- triclinic Ag₃(CO₃)₂ [#2]: HSE06 calculated band-gap energy 1.48 eV
- chalcopyrite AgGaS₂: DD-RSH-CAM with spin-orbit coupling calculated band-gap energy 2.78 eV; vs expt.: band gap 2.7 eV (300 K, thermal gap)
- monoclinic Mg₁₆Ga₈AsP₇N₃₂ [#8]: r2SCANh calculated band-gap energy 3.88 eV
- rhombohedral LaBiO₃ [#161], start: r²SCAN: GW (G₀W₀@r2SCAN) calculated band-gap energy 4.78 eV
- Bi10Se3 [R-3m]: HSE06 with spin-orbit coupling calculated band-gap energy 0.00 eV
- orthorhombic BaHoAgTe₃ [#63]: HSE06 (remark: 4f levels left out) calculated band-gap energy 1.38 eV
- monoclinic FePO4 [P21/c]: HSE06 calculated band-gap energy 4.19 eV
- tetragonal La₄Bi₃Br [#139]: r2SCAN+rVV10 calculated band-gap energy 0.00 eV
- orthorhombic RbGe₃As₃ [#62]: HSE06 calculated band-gap energy 1.23 eV
- monoclinic OsPdSb₆ [#12]: r2SCAN+rVV10 calculated band-gap energy 0.00 eV
- orthorhombic MgCd₂Se₂S [#36]: r2SCAN calculated band-gap energy 1.97 eV
- scheelite GdNbO₄: HSE06 calculated band-gap energy 5.54 eV; vs expt.: GdNbO4 (monoclinic fergusonite, C2/c): band gap 4.93 eV (powder, UV-vis diffuse reflectance)